[LAK on r2SCAN geometries] InGaZnO4 in a low-density amorphous state at 5.24 g/cm³, O atom (bonded to 1 Ga and 2 Zn; 2.98 Å from the defect) at an O vacancy holding one H (charge -1; as H on metal; the missing O was bonded to 2 Ga and 1 Zn; nearest metals Ga at 1.7 Å, Ga at 1.8 Å, Zn at 3.1 Å, Zn at 3.3 Å and In at 3.4 Å) (remark: such values missed their lab check; a learned potential made the glass; metals trap two of the electrons, and in HSE06 such forms are almost never as stable as charge +1): NQCC C_Q for ¹⁷O = 4.34 MHz
[r2SCAN ΔSCF on r2SCAN+rVV10 geometries] AlN(0001) with three NH2 and one NH3 per four outermost Al atoms, one on each, surface N atom (bonded to 3 H and Al; donating 2 H bonds to N, donating an H bond to O; 0.1 Å below the adsorbate-free surface's top heavy atom) beside reacted hexafluoroacetylacetone (enol) (split into C5HF6O2 (with no bond to the surface) and H (on N)), surface coverage 1.00 nm⁻² (remark: its lab check passed, but had no case like this; the slab has an unscreened polarization field; other products may be lower): core-hole screening contribution to the N 1s BE shift relative to the substrate signal = 1.13 eV
[r2SCAN-D4/SMD//B3LYP-D4] OH⁻-induced rupture of the Si–Si bond in the model SiGe cluster SiH2(OH)-Si(SiH3)2GeH3 in water, 3 additional explicit water molecules, 1 M etchant, associative mechanism (remark: this method missed its lab check): free energy of the pre-reaction complex with respect to the isolated reactants at 25 °C = -17.3 kJ/mol, Gibbs free energy change at 25 °C from the separated reactants to transition state 1 (Si-O bond-forming step) = 39.4 kJ/mol, free energy of intermediate 1 (adduct) at 25 °C with respect to the separated reactants = 3.1 kJ/mol, Gibbs energy change from the separated reactants to transition state 2 (Si–Si bond scission) at 25 °C = 5.6 kJ/mol, G_rel of intermediate 2 after bond scission and attachment of a new group to the center (25 °C, reference: separated reactants) = -40.9 kJ/mol, G(TS3, H transfer) − G(isolated reactants) at 25 °C = -32.0 kJ/mol
[DFT-PBEsol] hydroxylated (101) face of α-cristobalite SiO2 with 4.9 OH nm⁻² present as single silanols, band of the Hf-O stretch of OH bonded to Hf (one mode per cell) at the reacting site before the step Hf-O-H* + SiH3(NiPr2) → Hf-O-SiH3* + HNiPr2 (earlier: HfCl4 binds at O-H and loses Cl as HCl, then H2O replaces the grafted group's Cl with OH, releasing HCl (three times)), lateral cell size 1.6 nm² (remark: not checked against measurements; less sure, as it couples to atoms that were held): IR band intensity per simulation cell (electric field along the surface normal) = 71 km/mol
[ωB97M-V//ωB97X-D3(BJ)] gaseous CF3NF2, name: pentafluoromethylamine: relative nitrogen 2p contribution to the extra electron's molecular orbital (MO) in the highly stretched anion = 50 %, relative fluorine 2p contribution to the extra electron's molecular orbital (MO) in the highly stretched anion = 45 %, root-mean-square radius of the extra electron's orbital in the much stretched anion = 1.4 Å
[HSE06 on r2SCAN+rVV10 geometries] wurtzite-type Al0.67Sc0.33N with boron substituted on 4.17% of the cation sites, unstressed, one Al30Sc16B2N48 SQS, uniform polarity inversion across the flat-layer hexagonal state: calculated band gap (at the transition state) = 2.88 eV
[DFT-r2SCAN] interstitial H atom near the interface of Al2O3 with Al0.25Ga0.75N(0001), interface 1: amorphous Al2O3 on the (0001) Ga-terminated face of Al0.25Ga0.75N, site 1.2 Å into the Al2O3, bonded to 1 O at q = +1, to 1 Al at q = -1 (remark: one site in one model; the H stays a proton, with its electrons on the stack's own atoms; its depth differs with its charge; the same calculation in HSE06 missed its lab check): effective electron correlation energy, U_eff, of the defect in charge state 0 = -1.00 eV
[rev-vdW-DF2] niobium(II) oxide (NbO) (Pm-3m) (remark: has imaginary modes): cell volume per atom = 12.5 Å3/atom; vs lab value: volume = 12.44 Å³/atom (diffraction)
[DFT (LDA)] a parallel bilayer of WSe2 in AbA BcB stacking, under a vertical pressure of 8 GPa, sites lettered from the bottom, anions in capitals (remark: not checked against measurements): calculated band gap = 0.81 eV
[ωB97X-D3(BJ)] product complex for the gas-phase ligand-exchange reaction AlH(CH3)2 + SiH2Cl2 → AlH(CH3)Cl + SiH2ClCH3, 2S+1 = 1: r_Si–C (bond formed during the reaction) = 1.85 angstrom, Mayer bond order of the new Si–C bond made by the reaction = 1.16
[r2SCAN+rVV10] Cl-terminated Si(001)-2×1 (except at the reaction site), reaction AsH2C(CH3)3(g) → AsHC(CH3)3* + H* (dissociative adsorption) at the two atoms of one dimer (bare Si and bare Si), periodic cell with a 2.36 nm² cross section (remark: not checked against measurements): energy change on reactant adsorption (adsorbed minus separated) = -1.78 eV, relative energy of the product (non-interacting reactants taken as zero) = -2.58 eV
[DFT-r2SCAN] interfacial Pd in the Cu(111)/bcc-Ta(110) coincidence-lattice supercell, one solute per 0.78 nm² of interface, lattice-matched at 14:10 surface cells with a 10.2° twist, mismatch strain of 3.1% and -2.7% taken up by Ta (remark: this method missed its lab check; an idealized interface, with no sites tried inside the Ta; the conductor would break within itself first): free-surface minus interface segregation energy per solute atom (Rice-Wang, negative = embrittling), with the solute on the Ta fracture surface = -0.35 eV, ΔW_sep per unit area, solute staying with the Ta slab on separation = -0.07 J/m²
[HSE06 + Boltzmann transport with a constant mean free path] orthorhombic Ni3Sn2, at the r2SCAN equilibrium geometry, lattice constants ordered b < a < c (remark: not checked against measurements): transverse orbital magnetoresistance ratio averaged over three axes for field times mean free path of 100 T nm = 4.6 %, transverse orbital magnetoresistance ratio averaged over three axes for field times mean free path of 1000 T nm = 90 %, orbital contribution to the longitudinal magnetoresistance at Bλ = 100 T nm, averaged over x, y and z = 2.6 %, orbital contribution to the longitudinal magnetoresistance at Bλ = 1000 T nm, averaged over x, y and z = 37 %
[ωB97M-V/SMD//B3LYP-D4] the second intermediate in the aqueous cleavage of the Si-O bond of Si(OH)3-OH by NH2OH (by its O), 3 further explicit waters, etchant at 1 mol/L, associative path; at this point: adduct: Wiberg bond order (WBO) of the silicon–oxygen bond to the leaving group = 0.38, IAO atomic charge at the Si centre = 1.88 e, IAO charge on the leaving O = -0.70 e
[r2SCAN+rVV10] Ge(100)-(2×1), with one H on each dimer atom, etch step (*Ge)2(*GeH)GeF + H2O(g) → (*Ge)(*GeH)GeF(OH) + *GeH (H2O breaking the Ge-Ge back bond), 1.28 nm² cell (remark: its k-points omit Γ, so the gap may be too wide): calculated thin-slab bandgap (before the etch step, surface states included) = 1.39 eV, calculated thin-slab energy gap at the reaction saddle point, taking surface states into account = 1.28 eV, calculated thin-slab band gap including surface states with the products adsorbed = 1.42 eV
[ωB97M-V/SMD//B3LYP-D4] third intermediate in the aqueous cleavage of the Si-O bond of SiF3-OSi(OSiH3)3 (a cluster model of SiO2) by HF2⁻, 3 further explicit waters, etchant at 1 mol/L, associative path; at this point: adduct: Wiberg bond order (WBO) of the silicon–oxygen bond to the leaving group = 0.37, IAO atomic charge at the Si centre = 2.01 e, IAO charge on the leaving O = -0.85 e
[DFT-r2SCAN] amorphous In-Ga-O with In:Ga = 1:1, O atom (bonded to 2 In and 1 Ga; 3.35 Å from the defect) at interstitial H (charge -1; as a hydroxyl; nearest metals Ga at 2.4 Å, Ga at 2.4 Å, Ga at 2.6 Å, In at 2.9 Å and In at 3.1 Å) (remark: such values missed their lab check; a learned potential made the glass; it may ionize in a larger cell; metals trap two of the electrons, and in HSE06 such forms are almost never as stable as charge +1; includes a lasting rearrangement of the glass): NQCC C_Q for ¹⁷O = 5.23 MHz, ηQ = 0.52
[PBEsol on r2SCAN geometries] Cs atom dissolved interstitially in amorphous Al2O3, EF halfway between the valence and conduction band edges (remark: not checked against measurements; a learned potential made the glass): thermodynamically stable charge state = 1 e
[vdW-DF2] BF3 adsorbed on the clean NiAl(110) surface, undissociated, 1.08 molecules/nm² (remark: the same calculation in r2SCAN+rVV10 missed its lab check): energy of adsorption, negative when adsorption is favorable = 0.11 eV
[ωB97M-V//ωB97X-D3(BJ)] the gas-phase dissociation SnMe3(SiMe3) → SnMe2(SiMe3) + CH3 (remark: not checked against measurements): ΔE_diss(0 K) = 2.89 eV
[B3LYP-D4/C-PCM] the first transition state in the aqueous cleavage of the Si-O bond of Si(CH3)3-OSi(OH)3 (a cluster model of a silylated oxide or low-k film) by HO2⁻ (keeping its O-O bond), 3 further explicit waters, etchant at 1 mol/L, associative path; at this point: Si-O forms: d(Si–O) for the bond to the leaving group = 1.766 angstrom, imaginary-mode frequency νi (magnitude) = 66 cm-1, length of the partially formed Si-O bond = 2.311 angstrom, angle between the incoming and leaving groups at the reaction center = 172 °
[ωB97M-V//r2SCAN+rVV10] F-terminated Si0.5Ge0.5(100)-(2×1) surface with one F per dimer atom, etch step (*Si)GeF3 + HF(g) → *SiH + GeF4(g) (HF breaking the last Ge-Si back bond; once the site has reacted with 2 F2), initial bond lengths at one Ge site: Ge–F 1.70, 1.74, 1.75 Å, Ge–Si 2.38 Å, cell area 1.22 nm² (remark: not checked against measurements; one random arrangement of the alloy): energy of adsorption before the reaction step (negative if bound) = -0.34 eV, E_rxn, isolated reactants to isolated products = 0.06 eV, E(adsorbed products) − E(separated reactants) = -0.45 eV, desorption energy of the product molecule = 0.51 eV
[LC-ωPBE-D3(BJ)/SMD//B3LYP-D4] aqueous cleavage of the B-O bond of B(OH)2-OPO(OH)2 (a cluster model of borophosphosilicate glass) by HF2⁻, 3 additional explicit water molecules, 1 M etchant, associative mechanism (remark: this method missed its lab check): ΔG‡(25 °C, largest rise from reactants or any earlier minimum) = 34.9 kJ/mol, log10 k (Eyring, per bond, k in s⁻¹, 25 °C, 1 M etchant) = 6.7
[DLPNO-CCSD(T)/CBS//B3LYP-D4 plus ωB97M-V/SMD solvation] the aqueous oxidation of the Si-Si bond of SiH3-SiH3 (a cluster model of silicon) by H2O2 with HF, 3 further explicit waters, etchant at 1 mol/L, its parts already together, one-step oxidation (remark: this method missed its lab check): ΔG‡(25 °C, largest rise from reactants or any earlier minimum) = 133.7 kJ/mol, log10 of the pseudo-first-order Eyring rate constant per bond in s⁻¹ at 25 °C and 1 mol/L preassociated etchant = -10.6
[rev-vdW-DF2] an adlayer of atomic F on Co/Si-terminated CoSi(100), 1.17 nm² cell (remark: not checked against measurements; the surface itself rearranges; at best metastable in rev-vdW-DF2): integral formation energy per adsorbate at 7.7 nm⁻², referred to gaseous F2 = -3.50 eV
[ωB97M-V//ωB97X-D3(BJ)] gaseous InMeCl, name: chloro(methyl)indium (remark: not checked against measurements): VIE = 7.97 eV, adiabatic ionization energy = 6.92 eV, vertical electron affinity (VEA) = 1.67 eV, AEA = 2.11 eV, VDE (anion) = 2.37 eV
[DFT-r2SCAN] gallium mononitride (GaN), F replacing N next to H in an interstitial position, charge +1, C1 symmetry, atom: the defect's F, with 2 Ga and 1 H as neighbours: on-site force constant along the stiffest axis (all other atoms fixed) = 13.4 eV/Å², middle eigenvalue of the on-site force-constant matrix with all other atoms held fixed = 9.62 eV/Å², lowest eigenvalue of the single-atom Hessian (all other atoms frozen) = 1.24 eV/Å²
[B2GP-PLYP-D3(BJ)//ωB97X-D3(BJ)] electron-impact fragmentation of V(OH)4 gas into the positive ion V(OH)3⁺ and the negative ion OH⁻ (remark: not checked against measurements): thermodynamic threshold energy at 0 K = 9.65 eV
[LAK on r2SCAN geometries] amorphous In-Ga-Zn-O (In:Ga:Zn = 5:1:6), 30 In atoms, non-defective cell, melt-quench realization 4 (remark: such values missed their lab check, which had only other elements; a learned potential made the glass): mean abs(C_Q) of In-115 over all sites = 181 MHz, mean absolute ¹¹⁵In quadrupolar coupling constant C_Q over the 3 sites coordinated by 4 O atoms = 198 MHz, mean absolute ¹¹⁵In quadrupolar coupling constant C_Q over the 12 sites coordinated by 5 O atoms = 181 MHz, mean absolute ¹¹⁵In quadrupolar coupling constant C_Q over the 15 sites coordinated by 6 O atoms = 178 MHz
[LDA on r2SCAN+rVV10 geometries] shorted MIM capacitor with a wurtzite Al0.67Sc0.33N(0001) dielectric and Mo(110) electrodes, 8 cation planes thick, ordered alloy with zigzag chains of the rarer cation, bcc Mo strained to fit the film, abrupt single-domain model, with 2/3 N added for each outermost cation at its top interface, at the bottom electrode (remark: the same calculation in r2SCAN+rVV10 missed its lab check; an electrode reconstructed; includes any change in the interface's bonding): change in electron Schottky barrier height on polarization reversal (P away from minus toward the electrode) = -0.25 eV
[HSE06 at r2SCAN's lattice] wurtzite beryllium monoxide, B replacing Be next to H in an interstitial position, charge -2, C1 symmetry, local vibrational mode: the highest of 3, mainly a stretch of B-H: ω_harm = 3003 cm-1
[DFT-r2SCAN] intrinsic (111) fault in a sphalerite-structure Ga0.75Al0.25Sb random alloy, in the absence of segregation: expansion normal to the fault plane = 0.034 angstrom